Task: estimate the r2SCAN result for W2MoO9 [Cmmm] (remark: doubtful).
Answer: electron effective mass m* 0.25 m₀

Q: What does PBEsol+D3(BJ) give for Na2CO3 [C2/m] (-0.75% biaxial strain in the (001) plane)?
A: The electron effective mass m* is 0.62 m₀.

Task: estimate the LAK result for cubic CsPbBr3 [Pm-3m] (+3% uniaxial strain along [110], other dimensions held) (remark: doubtful: the result may have an error that comes from the set-up or the analysis).
Answer: electron effective mass m* 0.28 m₀

Task: estimate the PBE result for GaInP₂ [P3m1] (-2.25% biaxial strain in the (10-10) plane).
Answer: electron effective mass m* 0.09 m₀
In experiments on GaInP2 (alloy, F-43m), the electron mass is 0.092 m_e (film, optically detected cyclotron resonance).

Task: estimate the PBEsol result for SnZn₄SiO₈ [F-43m] (+3.6% shear strain between [110] and [001]) (remark: doubtful: the differences between the cells may be largely numerical noise or rounding).
Answer: electron effective mass m* 0.24 m₀

Q: What does PBE give for a 2D sheet of In₂ClBr (+1% biaxial strain in its plane)?
A: The electron effective mass m* is 0.33 m₀.

Q: What does mBJ give for AlScYN₃ [Amm2]?
A: The electron effective mass m* is 0.44 m₀.

Q: What does PBE give for Be₂KBO₃H₂ [R32]?
A: The electron effective mass m* is 0.75 m₀.

Q: What does PBE give for Sr2TiSnO6 [P4mm] (+1.5% biaxial strain in the (001) plane)?
A: The electron effective mass m* is 3.14 m₀.

Q: What does PBEsol give for vacancy-ordered double perovskite SnRb₂Br₆ [Fm-3m] (-2.25% biaxial strain in the (001) plane, other dimensions held)?
A: The electron effective mass m* is 0.27 m₀.

Task: estimate the optB86b-vdW result for Hf₂ScNaO₆ [I-42m] (remark: doubtful).
Answer: electron effective mass m* 4.39 m₀

Q: What does PBE give for K2Mg2SbBi [P4mm]?
A: The electron effective mass m* is 0.10 m₀.

Q: What does r2SCAN give for ZnCd₂MgS₄ [P3m1]?
A: The electron effective mass m* is 0.20 m₀.

Task: estimate the PBE+D3(BJ) result for CsSnClI2 [Pmmm] (-1.5% uniaxial strain along [010]).
Answer: electron effective mass m* 0.83 m₀

Q: What does LDA give for a 2D sheet of Sn₃Se₅S?
A: The electron effective mass m* is 0.32 m₀.

Q: What does PBEsol give for Sn₃S₅Se [P3m1] (-1.5% biaxial strain in the (0001) plane)?
A: The electron effective mass m* is 0.35 m₀.